Computed values

According to PBE0@PBE, SSeZn2 (R3m, rhombohedral) has a theoretical lowest direct bandgap of 3.334 eV. At the vdW-DF-cx level, the (010) face of disilicon dinitride oxide (Si2N2O) (Cmc21, orthorhombic) (8.3 Å thick film) shows a theoretical lowest direct bandgap of 2.918 eV. According to LDA, a 2D sheet of Ga2SeTe (P3m1, trigonal) (3-layer) has a theoretical lowest direct bandgap of 0.559 eV. Measurements on GaTe0.5Se0.5 (alloy, monoclinic, C2/m) find a band gap of 1.8 eV (nanostructure, photoluminescence). According to PBE, the (11-20) face of CuPt-ordered GaInSb2 (R3m, rhombohedral) (4.4 Å thick film) has a theoretical lowest direct bandgap of 1.328 eV. As measured, bulk Ga0.5In0.5Sb (alloy, F-43m) has a band gap of 0.34 eV. According to HSE06@PBE, CdCl4Zn (C2/m, monoclinic) has a theoretical lowest direct bandgap of 5.171 eV. At the PBEsol level, the (010) face of C6HfSi3Ti2 (Cm, monoclinic) (4.8 Å thick film) (remark: doubtful: the gap is so narrow that the bands may be crossed or inverted) shows a theoretical lowest direct bandgap of 0.176 eV. According to PBE0@PBE, BaO2Sr (P4/mmm, tetragonal) has a theoretical lowest direct bandgap of 4.476 eV. According to PBE+D3(BJ), the (010) surface of GeSnO4 (Cmmm) (13.1 Å film) has a theoretical lowest direct bandgap of 0.925 eV. At the PBE+D4 level, CaF6Sr2 (P-3m1, trigonal) shows a theoretical lowest direct bandgap of 7.389 eV. According to HSE06, the (100) surface of In3PAs2 (Imm2) (8.5 Å film) has a theoretical lowest direct bandgap of 1.706 eV. Experiment gives bulk In3PAs2 (alloy, F-43m) a band gap of 0.7 eV (0 K, transmission edge and photoluminescence). At the HSE06 level, a sheet of β-GaS (P63/mmc) (1 layer) shows a theoretical lowest direct bandgap of 3.716 eV. In the lab, bulk GaS (hexagonal, P63/mmc) shows a smallest direct gap of 3.05 eV. At the HSE06 level, Li2MgO4Zr (I-4m2, tetragonal) shows a theoretical lowest direct bandgap of 4.934 eV. At the LDA level, a sheet of Mg3ICl5 (P31m) (1 layer) shows a theoretical lowest direct bandgap of 4.950 eV. According to HSEsol, CaMgS2 (R-3m) has a theoretical lowest direct bandgap of 4.485 eV. According to r2SCAN, the (100) face of Ge2PtTi (Pmn21, orthorhombic) (3.7 Å thick film) (remark: doubtful: the gap is so narrow that the bands may be crossed or inverted) has a theoretical lowest direct bandgap of 0.068 eV. At the r2SCAN+D3(BJ) level, Br6PbZr (P312, trigonal) shows a theoretical lowest direct bandgap of 2.950 eV.